Calculated properties

CsScF4 [I-4m2]
functional: PBEsol
remark: doubtful
minimum optical phonon frequency ω_min at the Γ point (imaginary modes negative): -77.99 cm^-1

brizziite (sodium antimonate), +2.4% isotropic strain within the (0001) plane
functional: PBE
minimum optical phonon frequency ω_min at the Γ point (imaginary modes negative): 142.6 cm^-1
direction-averaged optical dielectric constant: 3.433
n∞ (orientational average): 1.853
birefringence Δn (ne − no): -0.274
measured: unstrained NaSbO3 (R-3): refractive index 1.75 (powder, commercial grade, about 95% pure), size of the birefringence 0.21 (at 589 nm, optically negative, rotary compensator)

hexagonal tungsten disulfide, (0001) in-plane biaxial strain of +3%, no out-of-plane cell relaxation
functional: r2SCAN+rVV10
minimum optical phonon frequency ω_min at the Γ point (imaginary modes negative): 22.01 cm^-1

Ag2PdO2 [Immm], at 8 GPa
functional: PET-OMat-S (machine-learned potential)
minimum optical phonon frequency ω_min at the Γ point (imaginary modes negative): 28.47 cm^-1

ordered Si0.5Sn0.5 [Pmma], -0.75% isotropic strain within the (001) plane
functional: PBE
minimum optical phonon frequency ω_min at the Γ point (imaginary modes negative): 53.16 cm^-1

Bi2S3 (bismuth sulfide) [R-3m]
functional: PET-MAD-S 1.6+D3(BJ) (machine-learned potential)
minimum optical phonon frequency ω_min at the Γ point (imaginary modes negative): 41.88 cm^-1

purple plague (AuAl2), under uniaxial strain of +1.6% in the [001] direction, other dimensions fixed
functional: PET-OMat-S (machine-learned potential)
minimum optical phonon frequency ω_min at the Γ point (imaginary modes negative): 192.2 cm^-1

ZnPb4SSe4 [I4mm]
functional: PET-MAD-S 1.6 (machine-learned potential)
minimum optical phonon frequency ω_min at the Γ point (imaginary modes negative): -123.1 cm^-1

RuPt [P4/mmm], at the lattice parameters of FeRu
functional: PBEsol
minimum optical phonon frequency ω_min at the Γ point (imaginary modes negative): 254.2 cm^-1

ScBi2InO6 [R-3]
functional: MACE-MPA-0 (machine-learned potential)
minimum optical phonon frequency ω_min at the Γ point (imaginary modes negative): 82.77 cm^-1

Bi2Te3 (bismuth telluride), 2D slab, biaxial in-plane strain ε = +1.5%
functional: PBE
minimum optical phonon frequency ω_min at the Γ point (imaginary modes negative): 35.05 cm^-1

GaS (gallium(II) sulfide), 2D slab
functional: CHGNet 0.3.0 (machine-learned potential)
minimum optical phonon frequency ω_min at the Γ point (imaginary modes negative): 36.74 cm^-1

TlAlSiO4 [P63]
functional: SevenNet-l3i5 (machine-learned potential)
minimum optical phonon frequency ω_min at the Γ point (imaginary modes negative): 32.82 cm^-1

MnFe2 [P-3m1], -1.5% biaxial strain in the (0001) plane
functional: MEAM (force field)
minimum optical phonon frequency ω_min at the Γ point (imaginary modes negative): 86.84 cm^-1

In2GaAs3 [P3m1], +4.5% biaxial strain in the (0001) plane, other dimensions held
functional: PET-OMat-S+D3(BJ) (machine-learned potential)
minimum optical phonon frequency ω_min at the Γ point (imaginary modes negative): 41.01 cm^-1

Li7Au2N3 [R-3m]
functional: MACE-MPA-0+D3(BJ) (machine-learned potential)
minimum optical phonon frequency ω_min at the Γ point (imaginary modes negative): -212.9 cm^-1

AsTe [Fm-3m], +1% isotropic strain within the (001) plane
functional: PBEsol
minimum optical phonon frequency ω_min at the Γ point (imaginary modes negative): 143.7 cm^-1

AgCuAl [P3m1]
functional: PBEsol
minimum optical phonon frequency ω_min at the Γ point (imaginary modes negative): 83.39 cm^-1

CdZnSSe [P3m1], +0.5% biaxial strain in the (0001) plane
functional: PBE
minimum optical phonon frequency ω_min at the Γ point (imaginary modes negative): 45.21 cm^-1

AgIn [C2/m], -3.6% biaxial strain in the (001) plane
functional: PBEsol
minimum optical phonon frequency ω_min at the Γ point (imaginary modes negative): 61.27 cm^-1

Pt2Si (diplatinum silicide) [I4/mmm], +2.4% isotropic strain within the (110) plane
functional: PBEsol
minimum optical phonon frequency ω_min at the Γ point (imaginary modes negative): 121.2 cm^-1

Ge3Si [P-4m2], +1% uniaxial strain along [001]
functional: PET-OMat-S (machine-learned potential)
minimum optical phonon frequency ω_min at the Γ point (imaginary modes negative): 89.34 cm^-1

B2 nickel monoaluminide, uniaxial [001] strain of +3.6%
functional: r2SCAN
minimum optical phonon frequency ω_min at the Γ point (imaginary modes negative): 300.3 cm^-1

Ti3AlC [Pm-3m]
functional: PBEsol
minimum optical phonon frequency ω_min at the Γ point (imaginary modes negative): 226.7 cm^-1